Task: estimate the GGA-PBEsol result for InAl4As2Sb3 (space group Cm) (-2% uniaxial strain along [010]).
Answer: mean atomic volume 27 A^3/atom

Task: estimate the HSE result for YGdO2F2 (space group #12).
Answer: mean atomic volume 13 A^3/atom

Task: estimate the HSE06+D3 result for RhClIBr (space group #5).
Answer: mean atomic volume 28 A^3/atom

Q: What does r²SCAN give for HgPb2Se2Te (space group #164)?
A: The mean atomic volume is 29 A^3/atom.

Q: What does r²SCAN give for Cu2AuBa2 (space group #166)?
A: The mean atomic volume is 33 A^3/atom.

Q: What does SCAN give for half-Heusler TiPtGe (space group F-43m) (at 5 GPa)?
A: The mean atomic volume is 17 A^3/atom.

Task: estimate the GGA-PBEsol result for Tl2GaZr (space group #139).
Answer: mean atomic volume 21 A^3/atom

Task: estimate the r²SCAN result for AlAgMg2Se4 (space group #121) (+0.8% biaxial strain in the (001) plane).
Answer: mean atomic volume 26 A^3/atom

Q: What does GGA-PBEsol give for SnZn2Cs2Te4 (space group #12)?
A: The mean atomic volume is 35 A^3/atom.

Task: estimate the PET-OMAD-S+D3(BJ) (machine-learned potential) result for carbon dioxide (space group #15).
Answer: mean atomic volume 16 A^3/atom
Experiment gives CO2 (Pa-3) a volume of 14.82 Å³/atom (150 K, diffraction).

Q: What does HSE12s give for H-phase AlTi2N?
A: The mean atomic volume is 13 A^3/atom.

Q: What does GGA-PBEsol give for Ir2TiCaGe (space group #119)?
A: The mean atomic volume is 18 A^3/atom.

Task: estimate the MEAM (force field) result for MoPt (space group Pmma).
Answer: mean atomic volume 15 A^3/atom

Q: What does r²SCAN+rVV10+SOC give for CdPbS2 (space group #38)?
A: The mean atomic volume is 24 A^3/atom.

Q: What does r²SCAN give for In4N3As (space group #156) (-2.4% uniaxial strain along [0001])?
A: The mean atomic volume is 18 A^3/atom.

Q: What does GGA-PBEsol give for PdAg5 (space group #155)?
A: The mean atomic volume is 16 A^3/atom.

Q: What does HSE give for Mo2Si3C5 (space group #160) (-1% biaxial strain in the (0001) plane)?
A: The mean atomic volume is 11 A^3/atom.

Q: What does r²SCAN give for chalcopyrite silver aluminium sulfide (space group #122)?
A: The mean atomic volume is 21 A^3/atom.
Experiment gives it a volume of 20.80 Å³/atom (diffraction).

Q: What does PET-OMat-S (machine-learned potential) give for IrPdGe (space group #186)?
A: The mean atomic volume is 16 A^3/atom.

Q: What does PET-OMAD-S (machine-learned potential) give for Al2In3Sc3N8 (space group #10) (-1% uniaxial strain along [010])?
A: The mean atomic volume is 11 A^3/atom.

Task: estimate the PET-OMat-S (machine-learned potential) result for RuLa2Te (space group #166).
Answer: mean atomic volume 30 A^3/atom

Q: What does GGA-PBEsol give for Sn2AlTaO6 (space group R-3)?
A: The mean atomic volume is 12 A^3/atom.

Task: estimate the HISS result for zinc indium selenide (space group #111) (+1% biaxial strain in the (001) plane).
Answer: mean atomic volume 27 A^3/atom
In experiments on unstrained ZnIn2Se4 (I-4), the volume is 26.60 Å³/atom (diffraction).

Task: estimate the GGA-PBEsol result for Fe2Pt5Ni (space group #139) (-3.6% biaxial strain in the (001) plane).
Answer: mean atomic volume 13 A^3/atom